FeCo2Zn [Fm-3m] by DFT-HSE06 -> net magnetic moment μ 1.55 μ_B/atom
tetragonal MnFeNi4Si2 [P4/mmm, no. 123] by DFT-r2SCAN -> net magnetic moment μ 1.04 μ_B/atom
tetragonal ScTiGa [P4/nmm, no. 129] by WC -> net magnetic moment μ 0.09 μ_B/atom
cubic CrRuFeGa [F-43m, no. 216] by r²SCAN+SOC -> net magnetic moment μ 0.76 μ_B/atom
orthorhombic MnFeCoGa [Pmm2, no. 25], (2+2) SL by DFT-r2SCAN -> net magnetic moment μ 1.82 μ_B/atom; vs measured: MnFeCoGa (F-43m): saturation moment per atom 0.8025 μB (5 K, SQUID magnetometry)
hexagonal CoPd2InSb [P-6m2, no. 187] by DFT-r2SCAN (remark: doubtful) -> net magnetic moment μ 0.17 μ_B/atom
orthorhombic cobalt monosilicide [Pmmn, no. 59] by DFT (LDA) -> net magnetic moment μ 0.12 μ_B/atom
orthorhombic LaTaFeSn2 [Cmmm, no. 65], (2+2) SL by DFT-r2SCAN -> net magnetic moment μ 0.57 μ_B/atom
LuScMn2Ru2Si2Ge2 [P2], 2 + 2 superlattice by DFT-PBEsol -> net magnetic moment μ 0.53 μ_B/atom
tetragonal Mn4Al2InGa [P4/mmm, no. 123], (1+1) SL by DFT-PBEsol -> net magnetic moment μ 1.19 μ_B/atom
orthorhombic Au4TiCu [Amm2, no. 38], (1+1) SL by DFT-r2SCAN -> net magnetic moment μ 0.15 μ_B/atom
Mn2Ga2Se5, two-dimensional (2D) nanosheet, parallel bilayer, Se-on-Se stacking by DFT (LDA) -> net magnetic moment μ 1.05 μ_B/atom
B2 CoFe by DFT-r2SCAN -> net magnetic moment μ 2.38 μ_B/atom; vs measured: saturation moment per atom 2.5 μB (ordered CsCl type, 298 K, atomically ordered, approximate value)
wolframite-type manganese(II) molybdate by DFT (LDA) -> net magnetic moment μ 0.83 μ_B/atom
orthorhombic VWO4 [Pmn2_1, no. 31], (2+2) SL by HISS -> net magnetic moment μ 0.36 μ_B/atom
tetragonal MoWFe2Pt4 [P4/mmm, no. 123], (2+2) SL by LDA+SOC -> net magnetic moment μ 0.80 μ_B/atom
HfFe2Al [Fm-3m] by DFT-r2SCAN -> net magnetic moment μ 0.24 μ_B/atom
CrHfC2 [I41/amd] by r²SCAN+rVV10 -> net magnetic moment μ 0.48 μ_B/atom
MnNi5 [Amm2] by HISS -> net magnetic moment μ 1.34 μ_B/atom
tetragonal Y2FeAg [P4/mmm, no. 123] by DFT-PBEsol -> net magnetic moment μ 0.00 μ_B/atom
cubic Rh3Ni [Pm-3m, no. 221] by TM -> net magnetic moment μ 0.54 μ_B/atom
tetragonal samarium oxide bromide [P4/nmm, no. 129] by HSE06+D3(BJ) -> net magnetic moment μ 1.67 μ_B/atom
tetragonal Co6AlGa [P4/nmm, no. 129], (2+2) SL by DFT-PBEsol -> net magnetic moment μ 0.93 μ_B/atom
trigonal Sr2MnZnO2SeS [P3m1, no. 156], (2+2) SL by DFT-HSE06 -> net magnetic moment μ 0.62 μ_B/atom